DFT results

Compound & Symmetry & Case & Method & Result & experiment \\
\hline
SrRh$_{2}$As$_{2}$ & P2$_{1}$/c, monoclinic & La-for-Sr substitution, substituted fraction x = 1/8 & DFT-HSE06 & electronic density of states near the Fermi level (within about 0.4 eV) 0.303 states/eV per atom & - \\
ZnTe & - & Mn-for-Zn substitution, substituted fraction x = 1/16 & DFT-r2SCAN & calculated largest energy gap near the Fermi level 1.701 eV; calculated energy separation between the highest filled and lowest empty states 1.701 eV & undoped ZnTe (F-43m): band gap 2.26 eV \\